First-principles data

PET-OMAD-S (machine-learned potential) gives Mo2W in I4/mmm a volume of 15.5 Å³ per atom.
PBEsol0 predicts that half-Heusler titanium nickel stannide has a computed band gap of 1.31 eV.
PBEsol gives rock-salt InN in Fm-3m a shear modulus (Hill average) of 104.6 GPa, a Young's modulus (Hill average) of 262.7 GPa, an elastic constant C11 of 286.8 GPa, an elastic constant C12 of 124.9 GPa, an elastic constant C44 of 124.2 GPa and a Poisson's ratio (Hill average) of 0.255.
PBEsol gives AgCuSn3 in P3m1 a lowest optical phonon at the zone centre (negative if imaginary) of 57.33 cm⁻¹.
PBE predicts that zircon-type hafnium(IV) silicate has a hole mass (harmonic mean over directions) of 2.216 m_e.
PET-OMat-S (machine-learned potential) gives PdRuSi2 in P4/mmm a lowest optical phonon at the zone centre (negative if imaginary) of 48.78 cm⁻¹.
PBEsol gives OsC2 in Pmmn a formation energy of 0.98 eV per atom.
PET-OMAD-S+D3(BJ) (machine-learned potential) gives layered LiCoO2 in R-3m (-1% biaxial strain in the (10-10) plane) an energy relative to the unstrained cell of 1.782 meV/atom and a mean in-plane stress, positive in tension of -3.720 GPa.
PBE predicts that B2 muriate of potash (remark: without LO-TO splitting) has a highest zone-center phonon frequency of 98 cm⁻¹. As measured, KCl (Fm-3m) has a highest zone-centre phonon of 145.4 cm⁻¹.
PBEsol gives anti-La2O3-type Mg3Sb2 (at 3 GPa) (remark: doubtful: the gap is so narrow that the bands may be crossed or inverted) a computed smallest direct gap of 1.188 eV.
PBE+D3(BJ)+SOC gives sphalerite-type cadmium(II) telluride a hole mass (harmonic mean over directions) of 0.094 m_e. Measurements on it find a hole mass of 0.66 m_e (zincblende).
PET-OMat-S (machine-learned potential) gives ordered AlAs0.5Sb0.5 in P-4m2 (+1.2% uniaxial strain along [001]) a volume of 26.9 Å³ per atom.
PET-MAD-S 1.6 (machine-learned potential) gives InBPSb in P3m1 a volume of 21.7 Å³ per atom.
GW (G₀W₀@PBE) gives half-Heusler lithium zinc phosphide a computed band gap of 1.88 eV. In the lab, it shows a band gap of 2.04 eV (direct).
PBEsol predicts that PbCdS2 in P-4m2 has a mean electron effective mass of 0.35 electron masses.
HSE06@PBE gives AgNaCl2 in P4/mmm a computed band gap of 2.81 eV.
GW (G₀W₀@PBE) predicts that ordered In0.5Ga0.5P in P3m1 (+1.2% uniaxial strain along [0001]) has a computed band gap of 1.35 eV. When unstrained In0.5Ga0.5P (phase not stated) is measured, the band gap is 1.8 eV.
PBEsol gives In2Na in P63/mmc a density of states within about 0.2 eV of the Fermi level of 0.324 states/eV per atom, a shear modulus (Hill average) of 11.69 GPa, a Young's modulus (Hill average) of 30.80 GPa, an elastic constant C11 of 64.12 GPa, an elastic constant C12 of 22.74 GPa and an elastic constant C13 of 21.67 GPa.
rSCAN predicts that anti-CdI2-type ditantalum carbide has a density of states within about 0.2 eV of the Fermi level of 0.230 states/eV per atom and a mean Fermi velocity of 4.527 10⁵ m/s.
WC predicts that LiBaF3 in Pm-3m (+2% uniaxial strain along [001]) has an energy relative to the unstrained cell of 1.484 meV/atom and a uniaxial stress, positive in tension of 2.256 GPa.
LDA gives GaPdLi2 in F-43m a volume of 13.1 Å³ per atom.
HSE06@PBE gives anti-CdCl2-type dicesium oxide (at 1.5 GPa) a computed band gap of 2.90 eV. As measured, Cs2O (R-3m) at ambient pressure has a band gap of 2.0 eV (approximate).
PBEsol predicts that CdAs2O6 (cadmium metaarsenate) in P-31m (+0.75% uniaxial strain along [0001]) has a computed band gap of 2.12 eV.
r2SCAN gives alpha-elemental tin (-0.5% biaxial strain in the (001) plane) a volume of 35.2 Å³ per atom. In experiments on unstrained Sn (Fd-3m), the volume is 34.19 Å³/atom (diffraction).